Benchmark for FeB-type HfSi

### Volume
| source | value | notes |
|---|---|---|
| PET-MAD-S 1.6 (machine-learned potential) | 16.94 Å³/atom | calculated |
| DFT (PBE) | 17.17 Å³/atom | calculated |
| RPBE | 17.49 Å³/atom | calculated |
| HSEsol | 16.65 Å³/atom | calculated |
| PBE+D3 | 16.65 Å³/atom | calculated |
| AM05 | 16.6 Å³/atom | calculated |
| DFT (PBEsol) | 16.68 Å³/atom | calculated |
| MS-PBEl | 16.9 Å³/atom | calculated |
| PBE0 | 16.95 Å³/atom | calculated |
| r2SCAN meta-GGA | 16.92 Å³/atom | calculated |
| DFT-LDA | 16.36 Å³/atom | calculated |
| r2SCAN+D4 | 16.82 Å³/atom | calculated |
| OFR2 | 16.71 Å³/atom | calculated |
| SevenNet-0 (machine-learned potential) | 17.21 Å³/atom | calculated |
| experiment | 16.97 Å³/atom | diffraction |

### Formation energy
| source | value | notes |
|---|---|---|
| DFT (PBE) | -0.813 eV/atom | calculated |
| SCAN+rVV10 | -0.824 eV/atom | calculated |
| OFR2 | -0.818 eV/atom | calculated |
| DFT (PBEsol) | -0.9 eV/atom | calculated |
| DFT-LDA | -0.904 eV/atom | calculated |
| r2SCANh | -0.883 eV/atom | calculated |
| r2SCAN-L | -0.75 eV/atom | calculated |
| BEEF-vdW | -0.792 eV/atom | calculated |
| HSE06 hybrid DFT | -0.881 eV/atom | calculated |
| r2SCAN meta-GGA | -0.857 eV/atom | calculated |
| PET-OMATPES (a learned potential that was trained on r2SCAN), at its own relaxed structure and not DFT's | -0.851 eV/atom | calculated |
| PBE0 | -0.882 eV/atom | calculated |
| HSE06, corrected for spin-orbit coupling | -0.885 eV/atom | calculated |
| r2SCAN+rVV10 | -0.882 eV/atom | calculated |
| experiment | -34 kcal/mol, or -0.737 eV/atom | formation enthalpy, 298 K, listed as formation energy |
| experiment | -142.26 kJ/mol, or -0.73719 eV/atom | formation enthalpy |

### Density
| source | value | notes |
|---|---|---|
| r2SCAN meta-GGA | 10.14 g/cm³ | calculated |
| DFT (PBEsol) | 10.27 g/cm³ | calculated |
| r2SCAN+rVV10 | 10.21 g/cm³ | calculated |
| derived from the RPA on the volume (on r2SCAN's orbitals) | 10.17 g/cm³ | calculated |
| DFT-LDA | 10.47 g/cm³ | calculated |
| DFT (PBE) | 9.99 g/cm³ | calculated |
| experiment | 10.28 g/cm³ | X-ray |